First-principles data

pyrochroite Mn(OH)<sub>2</sub> by DFT-r2SCAN → maximum on-site magnetic moment 4.26 μB, volume magnetization μ<sub>0M</sub> 0.00 T, energy gain of the FM state over the most stable alternative spin configuration -9 meV per magnetic atom; vs measured: ordered moment = 4.95 μB (powder, for Mn, low-temperature magnetic structure determination)
C5 Cs3 N5 Rb2 S5 (space group P1, #1) by DFT-r2SCAN → net spin moment 0.00 Bohr magnetons per atom
Rb2MoF6 (space group I4/m) by r²SCAN+U → calculated E<sub>g</sub> (direct) 2.09 eV
I5 In4 Rb1 (space group P4/mmm, #123) by r²SCAN+rVV10 → net spin moment 0.00 Bohr magnetons per atom